- Ga2SbCl (space group P-6m2): DFT-LDA (remark: doubtful: it includes the strain energy of another functional's geometry) formation enthalpy -0.20 eV atom⁻¹
- PtCoAl<sub>4</sub> (space group I422, #97): DFT-LDA density of states within about 0.2 eV of the Fermi energy 0.556 states/eV per atom
- K<sub>2</sub>AgSbI<sub>6</sub> (space group Fm-3m, #225): PET-OMat-S (machine-learned potential) cell volume per atom 43.6 Å^3/atom
- MoSn2S3Se3 (space group Cm): optB88-vdW cell volume per atom 24.5 Å^3/atom
- CuYCl4 (space group P2/m): PET-OMAD-S+D3(BJ) (machine-learned potential) cell volume per atom 22.0 Å^3/atom
- 3R-WS<sub>2</sub>, +1% axial strain in the [0001] direction: r²SCAN+D3(BJ) m<sub>e</sub>* 0.56 m_0
- V<sub>5</sub>BSi<sub>3</sub> (space group P6<sub>3</sub>/mcm, #193): DFT (PBE) highest spin magnetic moment among all atomic sites 0.000 Bohr magnetons
- Ba<sub>2</sub>TiHfO<sub>6</sub> (space group Fm-3m, #225): DFT (PBEsol) D<sub>calc</sub> 7.372 g/cm3, nearest-neighbor distance averaged over all atoms 2.173 Å, a 8.133 Å, mean bond length between the Hf site and its 6 nearest neighbours 2.081 Å
- In<sub>2</sub>Ga<sub>2</sub>PAs<sub>2</sub>Sb (space group Pmm2, #25), -0.8% axial strain in the [001] direction: PET-OMat-S (machine-learned potential) E<sub>strained</sub> − E<sub>unstrained</sub> 0.289 meV per atom, uniaxial stress (tension positive) -0.409 GPa
- Cs<sub>2</sub>PbZnBr<sub>6</sub> (space group Pmm2, #25): DFT-LDA m<sub>e</sub>* 0.26 m_0
- SnCO4 (space group R-3m): r2SCAN meta-GGA D<sub>calc</sub> 2.999 g/cm3, nearest-neighbor distance averaged over all atoms 1.504 Å, a 5.350 Å, c lattice constant 26.09 Å, mean bond length between the C site and its 4 nearest neighbours 1.373 Å
- Ta<sub>2</sub>PdS<sub>6</sub> (space group C2/m, #12): DFT (PBE) density of states within about 0.2 eV of the Fermi energy 0.133 states/eV per atom
- HfNbN<sub>2</sub> (space group Imma, #74): r2SCAN meta-GGA cell volume per atom 11.1 Å^3/atom
- LaAgPbSb (space group P4/nmm, #129): DFT-LDA formation enthalpy -0.56 eV atom⁻¹
- Mn6Rh7Ga16 (space group Fm-3m): DFT (PBE) cell volume per atom 15.5 Å^3/atom
- Fe<sub>2</sub>PtPd (space group Cmmm, #65), in the Fe<sub>2</sub>PtNi lattice: DFT (PBEsol) nearest-neighbor distance averaged over all atoms 2.562 Å, mean bond length between the Pd site and its 12 nearest neighbours 2.585 Å
- SnPtS<sub>4</sub> (space group P2/m, #10): HSE06 hybrid DFT calculated direct band gap 1.757 eV
- WMoTe<sub>4</sub> (space group P-6m2, #187), -1.6% axial strain in the [1-100] direction: vdW-DF-cx E<sub>strained</sub> − E<sub>unstrained</sub> 2.784 meV per atom, uniaxial stress (tension positive) -2.069 GPa
- LuPb<sub>2</sub>NbO<sub>6</sub> (space group P4/mmm, #123): SCAN calculated direct band gap 0.925 eV
- Tl3AsSe3 (space group R3m): TPSS formation enthalpy -0.33 eV atom⁻¹
- Hf<sub>3</sub>TiN<sub>4</sub> (space group Pm-3m, #221), -1.5% isotropic strain within the (001) plane: optB88-vdW density of states within about 0.2 eV of the Fermi energy 0.378 states/eV per atom
- CuZn<sub>4</sub>O<sub>5</sub> (space group R3m, #160): BLYP (remark: doubtful: it includes the strain energy of another functional's geometry) formation enthalpy -1.41 eV atom⁻¹
- wurtzite AlSb (space group P6<sub>3</sub>mc, #186), +2.25% isotropic strain within the (0001) plane: DFT-LDA cell volume per atom 29.8 Å^3/atom [experiment: unstrained AlSb (F-43m): volume 28.86 Å³/atom (diffraction)]
- H<sub>2</sub>GeMoO<sub>6</sub> (space group R-3, #148): DFT (PBE) formation enthalpy -1.21 eV atom⁻¹
- GaB<sub>5</sub>N<sub>5</sub>Sb (space group P3m1, #156): rev-vdW-DF2 cell volume per atom 10.1 Å^3/atom
- Bi6Te5Se (space group P3m1): GFN1-xTB (tight binding) lowest q = 0 optical phonon frequency ν<sub>opt</sub> (minus sign if imaginary) 14.04 cm-1
- rhombohedral BaTiO<sub>3</sub>, +2% equibiaxial strain in (0001), other strain components zero: DFT (PBEsol) hole effective mass m<sub>h</sub>* harmonically averaged over directions 1.355 m_0, E<sub>strained</sub> − E<sub>unstrained</sub> 9.821 meV per atom, mean in-plane normal stress in the tension-positive convention 5.956 GPa
- GeSnS<sub>3</sub>Se (space group P3m1, #156): PET-OMAD-S+D3(BJ) (machine-learned potential) lowest q = 0 optical phonon frequency ν<sub>opt</sub> (minus sign if imaginary) 40.40 cm-1
- TaW<sub>2</sub>Re (space group F-43m, #216): PBE+SOC (remark: doubtful) density of states within about 0.2 eV of the Fermi energy 0.413 states/eV per atom
- NaLaHf<sub>2</sub>O<sub>6</sub> (space group Amm2, #38): MACE-MPA-0 (machine-learned potential) cell volume per atom 13.9 Å^3/atom
- Zn2SSe (space group P3m1), +1.5% uniaxial strain along [11-20], other dimensions held: DFT (PBE) calculated direct band gap 1.313 eV
- La<sub>2</sub>MoN<sub>2</sub>O<sub>2</sub> (space group P-6m2, #187), at 10 GPa: DFT (PBEsol) (remark: doubtful) spin polarization near E<sub>F</sub> -15.87 %